Computed values

According to DFT-HSE06, NbVC2 in Pmmn (4 + 4 superlattice) has a formation energy from the elements of -0.6 eV/atom.

At the DFT (LDA) level, TlInSn2Bi2 in #6 (2/2 superlattice) shows a formation energy from the elements of 0.1 eV/atom.

At the DFT-r2SCAN level, Cr3Ge in #194 shows a formation energy from the elements of 0.2 eV/atom.

At the DFT-PBEsol level, RuSiTe4 in #14 (1/1 superlattice) shows a formation energy from the elements of -0.1 eV/atom.

At the SevenNet-l3i5 (machine-learned potential) level, ScAu in Pmma shows a formation energy from the elements of -0.8 eV/atom. Measurements on ScAu (Pm-3m) find a formation enthalpy of -152 kJ/mol.

At the DFT-r2SCAN level, BaRh3Pb2 in P6/mmm (remark: doubtful: it includes the strain energy of another functional's geometry) shows a formation energy from the elements of -0.3 eV/atom.

According to PET-OMAD-S (machine-learned potential), A15 trivanadium silicide in #223 has a formation energy from the elements of -0.5 eV/atom. Experimentally, it has a formation enthalpy of -150.7 kJ/mol, or -0.3905 eV/atom (cubic).

At the MACE-MPA-0 (machine-learned potential) level, CsGeClBr2 in #99 shows a formation energy from the elements of -1.3 eV/atom.

According to DFT-HSE06, LuScSe4 in #99 (1/1 superlattice) (remark: doubtful: it includes the strain energy of another functional's geometry) has a formation energy from the elements of -1.5 eV/atom.

At the PET-OMat-S (machine-learned potential) level, CaPtSi in #129 shows a formation energy from the elements of -0.8 eV/atom.

According to DFT-r2SCAN, ordered IrSn0.5Ge0.5 in #164 (4/4 superlattice) has a formation energy from the elements of -0.2 eV/atom.

At the DFT-PBEsol level, Pd6SeS in Amm2 (1 + 1 superlattice) shows a formation energy from the elements of -0.2 eV/atom.